With WC, we obtain for HgZn3S3Se [P3m1, #156] an enthalpy of formation of -0.61 eV atom⁻¹.
Calculations on Ga4Se3S [P3m1, #156] with PBE+D3(BJ) yield an enthalpy of formation of -0.59 eV atom⁻¹.
With AM05, we obtain for Mg3SeTe2 [P-3m1] an enthalpy of formation of -0.95 eV atom⁻¹.
Calculations on Ba2CrVS6 [P-3m1, #164] with DFT-PBEsol yield an enthalpy of formation of -1.36 eV atom⁻¹.
With DFT (LDA), we obtain for Sc5Al3N8 [P3m1, #156] (remark: doubtful: it includes the strain energy of another functional's geometry) an enthalpy of formation of -1.87 eV atom⁻¹.
With DFT-PBEsol, we obtain for CSi9 [Imm2, #44] an enthalpy of formation of 0.10 eV atom⁻¹.
Calculations on Y3Ni2GeSi [Pbcm, #57] with DFT-PBE yield an enthalpy of formation of -0.72 eV atom⁻¹.
With r2SCAN+rVV10, we obtain for PbZnSSe [P3m1, #156] (remark: doubtful: it includes the strain energy of another functional's geometry) an enthalpy of formation of -0.60 eV atom⁻¹.
With DFT-PBEsol, we obtain for Al5P2As2Sb [Imm2, #44] an enthalpy of formation of -0.40 eV atom⁻¹.
Calculations on In3B5Sb8 [P3m1, #156] with PET-OMAD-S (machine-learned potential) (remark: doubtful: it includes the strain energy of another functional's geometry) yield an enthalpy of formation of 0.43 eV atom⁻¹.
Calculations on Sn2GeSi5 [Cmm2] with DFT (r2SCAN) yield an enthalpy of formation of 0.11 eV atom⁻¹.
Calculations on LiScNi2O4 [P4/mmm] with DFT-PBEsol (remark: doubtful: it includes the strain energy of another functional's geometry) yield an enthalpy of formation of -1.83 eV atom⁻¹.
With DFT (r2SCAN), we obtain for CdIn2SiO6 [P-6m2] an enthalpy of formation of -1.71 eV atom⁻¹.
Calculations on SrF2 [P4_2/mnm, #136] with DFT-PBE yield an enthalpy of formation of -3.85 eV atom⁻¹. In the lab, SrF2 (Fm-3m) shows a formation enthalpy of -1214.6 kJ/mol (298 K).
Calculations on EuSiAs [Pnma, #62] with PBE+U yield an enthalpy of formation of -0.53 eV atom⁻¹.
Calculations on LiEu2Ge2 [P4/mbm, #127] with PBE+U yield an enthalpy of formation of -0.49 eV atom⁻¹.
With DFT-PBE, we obtain for Cu6SbSn [P4/mmm, #123] an enthalpy of formation of 0.06 eV atom⁻¹.
Calculations on hexagonal Ni2In [P63/mmc] with DFT (r2SCAN) yield an enthalpy of formation of -0.02 eV atom⁻¹.
Calculations on Ag2BiGaO4 [P-3m1, #164] with DFT (r2SCAN) yield an enthalpy of formation of -0.96 eV atom⁻¹.
With DFT (r2SCAN), we obtain for SnO [Cmc21] (remark: doubtful: it includes the strain energy of another functional's geometry) an enthalpy of formation of -1.27 eV atom⁻¹. Measurements on SnO (P4/nmm) find a formation enthalpy of -68.4 kcal/mol (single crystal, 298 K).
With rev-vdW-DF2, we obtain for Mn2SbP2 [P6_3/mmc, #194] an enthalpy of formation of -0.01 eV atom⁻¹.
With revPBE, we obtain for BiNb2SbS4 [P-3m1] (remark: doubtful: it includes the strain energy of another functional's geometry) an enthalpy of formation of -0.73 eV atom⁻¹.
Calculations on WMoN2 [P6_3/mmc, #194] with DFT-PBE (remark: doubtful: it includes the strain energy of another functional's geometry) yield an enthalpy of formation of -0.27 eV atom⁻¹.
Calculations on In6P3As2Sb [P1, #1] with r2SCAN+D3(BJ) (remark: doubtful: it includes the strain energy of another functional's geometry) yield an enthalpy of formation of -0.31 eV atom⁻¹.
With DFT-PBE, we obtain for TiTaSi4 [Amm2, #38] (remark: doubtful: it includes the strain energy of another functional's geometry) an enthalpy of formation of -0.40 eV atom⁻¹.
Calculations on MgCdZnS3 [P3m1, #156] with PET-OMAD-S+D3(BJ) (machine-learned potential) yield an enthalpy of formation of -0.99 eV atom⁻¹.
With DFT-PBE, we obtain for GeAs2S4 [Pnma, #62] an enthalpy of formation of -0.16 eV atom⁻¹.
With DFT (r2SCAN), we obtain for YTaO4 [P-4m2, #115] (remark: doubtful: it includes the strain energy of another functional's geometry) an enthalpy of formation of -3.36 eV atom⁻¹. Experimentally, YTaO4 (M' monoclinic, P2/c) has a formation enthalpy of -2067 kJ/mol, or -3.571 eV/atom (powder, 298 K, oxide melt solution calorimetry with literature oxide enthalpies).
Calculations on TiCrS2 [P-3m1, #164] with DFT-PBE yield an enthalpy of formation of -1.00 eV atom⁻¹.
With DFT-PBE, we obtain for NbMo4 [I4/mmm, #139] an enthalpy of formation of 0.28 eV atom⁻¹.
Calculations on LiBiO3 [R-3c] with DFT-PBEsol (remark: doubtful: it includes the strain energy of another functional's geometry) yield an enthalpy of formation of -1.24 eV atom⁻¹.
With DFT-PBE, we obtain for Cd3Sn5Se8 [Fmm2, #42] (remark: doubtful: it includes the strain energy of another functional's geometry) an enthalpy of formation of -0.25 eV atom⁻¹.